Calculated properties

1. W2ReCN2 (P4/mmm): DFT-r2SCAN ρ 14.21 g/cc, cohesive energy 6.75 eV/atom, Fermi-level density of states 0.38 per eV per atom
2. Li-Pd-Bi compound Li$_{2}$PdBi (F$\bar{4}$3m): DFT-r2SCAN E$_{form}$ -0.54 eV/atom
3. BiAgOS (P4/nmm): DFT-HSE06 calculated minimum direct energy gap 1.78 eV
4. rubidium iron oxide Rb$_{6}$Fe$_{2}$O$_{5}$ (Cm): DFT-r2SCAN E$_{form}$ -1.41 eV/atom
5. nickel copper aluminum silicide Ni$_{3}$CuAlSi$_{3}$ (Pmm2): DFT-r2SCAN ρ 6.20 g/cc, cohesive energy 4.72 eV/atom, Fermi-level density of states 0.29 per eV per atom
6. tantalum germanide TaGe$_{2}$ (I4/mmm): DFT-r2SCAN magnetic moment 0.00 Bohr magnetons per atom
7. rubidium iron fluoride Rb$_{4}$Fe$_{3}$F$_{13}$ (P2/m): r2SCAN+U site magnetic moment (max.) 4.04 Bohr magnetons, net magnetization 0.00 T, E(lowest non-FM order) − E(FM) -79 meV per magnetic atom
8. Bi$_{3}$O$_{4}$Cl (P4/mmm): r2SCAN+rVV10 E$_{form}$ -1.42 eV/atom
9. Ag2CuO2 (Immm): DFT-r2SCAN ρ 8.02 g/cc, energy above the lowest-energy combination of other phases 53 meV per atom, cohesive energy 3.42 eV/atom, Fermi-level density of states 0.14 per eV per atom
10. AlAg$_{2}$BS$_{4}$ (P222$_{1}$): an optimally tuned hybrid with spin-orbit coupling calculated energy gap 3.48 eV
11. Ni$_{3}$TeO$_{6}$ (R3): r2SCANh site magnetic moment (max.) 1.69 Bohr magnetons, net magnetization 0.00 T, E(lowest non-FM order) − E(FM) -10 meV per magnetic atom; vs experimental value: ordered moment 2.03 μB (for Ni, neutron powder diffraction)
12. YC$_{6}$Te$_{2}$ (P$\bar{3}$m1): r2SCAN+rVV10 ρ 4.11 g/cc, cohesive energy 6.54 eV/atom, Fermi-level density of states 0.38 per eV per atom
13. BaAl2Si2 (P-3m1): DFT-r2SCAN ρ 3.39 g/cc, energy above the lowest-energy combination of other phases 29 meV per atom, cohesive energy 4.05 eV/atom, Fermi-level density of states 0.11 per eV per atom
14. δ-Al$_{3}$Ni$_{2}$ (P$\bar{3}$m1): DFT-r2SCAN calculated energy gap 0.00 eV
15. strontium tantalum oxide Sr$_{3}$Ta$_{5}$O$_{15}$ (P4/mmm), compare: mixture: PBE against the same mixture PBE decomposition energy E$_{d}$ (compound minus competing-phase mixture) 22 meV per atom
16. rubidium rhodium tin bromide RbRhSnBr$_{6}$ (R3): vdW-DF-cx E$_{form}$ -0.85 eV/atom
17. Si(BO3)Cl (P-1): DFT-r2SCAN ρ 1.94 g/cc, energy above the lowest-energy combination of other phases 26 meV per atom, cohesive energy 5.88 eV/atom
18. BiSrO$_{2}$Cl (Cmmm): DFT-HSE06 calculated energy gap 3.90 eV; vs experimental value: BiSrO2Cl (Cmcm): band gap 3.5 eV (powder)
19. Co2PdF6 (P42/mnm): r2SCAN+U E$_{form}$ -2.04 eV/atom
20. GaAsO3 (R3m): r2SCAN+D4 ρ 5.20 g/cc, energy above the lowest-energy combination of other phases 84 meV per atom
21. Co3N (P6322): DFT-r2SCAN site magnetic moment (max.) 1.35 Bohr magnetons, net magnetization 0.00 T, absolute value of the spin polarization at E$_{F}$ 0.0 %, E(lowest non-FM order) − E(FM) -21 meV per magnetic atom
22. nickel fluoride Ni$_{2}$F$_{7}$ (Imma): r2SCAN+U cell volume per atom 12.1 Å³/atom
23. NaMnPO4·H2O (P21): r2SCAN+U+rVV10 calculated energy gap 4.20 eV
24. Ga$_{2}$SiSe (I$\bar{4}$2d): DFT-PBE ρ 4.26 g/cc, energy above the lowest-energy combination of other phases 46 meV per atom, cohesive energy 3.36 eV/atom
25. rocksalt PdH: DFT-r2SCAN ρ 10.28 g/cc, energy above the lowest-energy combination of other phases 51 meV per atom, Fermi-level density of states 0.23 per eV per atom
26. ZnMg$_{5}$P$_{2}$N$_{2}$ (I422): DFT-HSE06 calculated minimum direct energy gap 2.10 eV
27. CePd2Al3 (P6/mmm): DFT-r2SCAN E$_{form}$ -0.86 eV/atom
28. radium actinium oxide Ra$_{3}$Ac$_{2}$O$_{6}$ (P$\bar{3}$m1): DFT-r2SCAN B$_{0}$ 83 GPa
29. V$_{4}$C$_{2}$N (P2/c), without spin polarization: DFT-r2SCAN cell volume per atom 9.9 Å³/atom
30. Ti-Ga compound TiGa (I4$_{1}$/amd): DFT-r2SCAN ρ 5.99 g/cc, energy above the lowest-energy combination of other phases 48 meV per atom, cohesive energy 4.24 eV/atom, Fermi-level density of states 0.65 per eV per atom
31. rock-salt EuSe (Fm-3m): DFT-HSE06 calculated minimum direct energy gap 1.26 eV, ρ 6.40 g/cc; vs experimental value: density 6.45 g/cm³ (halite)
32. AcPaO4 (R-3m): r2SCANh E$_{form}$ -3.99 eV/atom